Computed values

With LAK, we obtain for Cd2SnSSe2 [P3m1, #156] a computed energy gap of 1.20 eV.

Calculations on InAg4Sn [C2/m] (on the lattice of AuAg4Sn) with WC yield a computed energy gap of 0.00 eV.

With HISS+SOC, we obtain for CdHg5S2Se4 [P1] a computed energy gap of 0.54 eV.

With r²SCAN+SOC, we obtain for La2Y2BiSb [Imma, #74] a computed energy gap of 0.00 eV.

Calculations on Ti2Pt3 [C2/m, #12] with WC yield a computed energy gap of 0.00 eV.

With r2SCAN meta-GGA, we obtain for Y2InCu3 [P4mm, #99] a computed energy gap of 0.00 eV.

Calculations on V2S5 [P21/m, #11] (+0.5% biaxial strain in the (001) plane) with rVV10 (remark: doubtful: so small a gap may close between the k-points) yield a computed energy gap of 0.02 eV.

With r2SCAN meta-GGA, we obtain for CdZn6Te7 [R3m, #160] a computed energy gap of 1.46 eV.

Calculations on Mg2BN2Cl [C2/c] with HSE06 hybrid DFT yield a computed energy gap of 4.78 eV.

With HSE06 hybrid DFT, we obtain for K2TlTaSe4 [I-42m, #121] (-3.6% biaxial strain in the (001) plane, other dimensions held) a computed energy gap of 2.84 eV.

Calculations on 3R-MoSSe with GW (G0W0@HSE06) (remark: doubtful: the step to a band edge, which was taken from another method's bands, may not hold here) yield a computed energy gap of 1.39 eV. When MoSSe (P3m1) is measured, the optical gap is 1.68 eV (film, 1 layer, photoluminescence).

Calculations on Ca2Co2Ge2C [C2/m] with HSE06 hybrid DFT yield a computed energy gap of 0.00 eV.

With HISS+SOC, we obtain for Pt2B [P63/mmc, #194] (+1.5% biaxial strain in the (0001) plane) a computed energy gap of 0.00 eV.

With RS-DDH, we obtain for RbHgAuS2 [Cmme, #67] a computed energy gap of 2.64 eV.

Calculations on MgGa2Se4 [I-42m, #121] with HSE06 hybrid DFT yield a computed energy gap of 2.20 eV. As measured, MgGa2Se4 (defect chalcopyrite-like, tetragonal, I-4) has a band gap of 2.96 eV (powder, 300 K, UV-Vis-NIR diffuse reflectance).

Calculations on bct In (-2% uniaxial strain along [001]) with HISS yield a computed energy gap of 0.00 eV. In experiments on unstrained In (I4/mmm), the band gap is 0 eV (a metal, no gap).